First-principles data

HSE06 run on Al₂InAs₂Sb in Imm2, #44, under uniaxial strain of -1% in the [001] direction finished: calculated electronic band gap = 1.12 eV
PBE+U run on Bi₂V₄O₉ in Pbam, #55 finished: unit-cell edge length a = 8.200 Å, cell length b = 8.578 Å, c = 6.198 Å
MACE-MPA-0 (machine-learned potential) run on TiWAl2 in Cmmm finished: modulus of rigidity (Hill average) = 45.84 GPa, Young's modulus (Voigt–Reuss–Hill average) = 127.0 GPa, Poisson's ratio ν_H in the Hill approximation = 0.386, longitudinal sound velocity v_l (polycrystalline) = 5.700 km s⁻¹, transverse elastic wave velocity in the polycrystal = 2.458 km s⁻¹, Debye characteristic temperature from elastic data = 330.7 K
PBEsol run on Ni₃PdSiGe₃ in Pm, #6, +2.25% [001]/[010] shear strain finished: DOS near E_F (about ±0.2 eV) = 0.308 states/eV per atom, strain energy per atom = 1.678 meV/atom, shear stress σ_s = 1.778 GPa
revTPSS run on beta-tin Ge in I4₁/amd, #141 finished: V/N = 17.7 Å3/atom [lab value: Ge (Fd-3m): volume 22.63 Å³/atom (diffraction)]
LDA run on FeO in Fm-3m finished: V/N = 9.1 Å3/atom [lab value: volume 10.12 Å³/atom (298 K, diffraction)]
PBEsol run on body-centered cubic Mg finished: V/N = 22.4 Å3/atom [lab value: Mg (P63/mmc): volume 23.24 Å³/atom (diffraction)]
PBE run on MnKI₃ in P6₃/mmc, #194 finished: reciprocal of the direction-averaged inverse hole effective mass = 1.399 m_e, largest on-site spin moment = 4.210 μB
SevenNet-l3i5+D3(BJ) (machine-learned potential) run on MoWS₂Se₂ in P-6m2, #187, under an applied pressure of 4 GPa (remark: without LO-TO splitting) finished: highest-frequency Γ mode without LO–TO splitting = 450 cm^-1
B3LYP run on Ca₃AsSb in Pmm2, #25, ε_biax = +2% in the (001) plane, all other strains zero finished: calculated electronic band gap = 1.73 eV
HSE06 run on ordered CdSe₀.₅Te₀.₅ in P-4m2, #115 finished: calculated electronic band gap = 1.12 eV
PBEsol run on Al₂GaScO₆ in R3, #146, under uniaxial strain of +1.5% in the [0001] direction finished: effective mass of electrons = 0.45 m_e
RPBE+SOC run on NbSSe, ultrathin sheet, in-plane uniaxial ε = -0.75%, ⊥ shortest lattice translation (remark: doubtful) finished: vacuum work function = 5.51 eV
PET-OMat-S (machine-learned potential) run on Mo₂Ni in I4/mmm, #139 finished: V/N = 14.3 Å3/atom
PBE run on ordered Mg₀.₅Zn₀.₅O in P3m1, #156 finished: formation energy = -2.09 eV/atom
rev-vdW-DF2 run on Sn₄C₃Ge in P6₃mc, #186 finished: formation energy = 0.75 eV/atom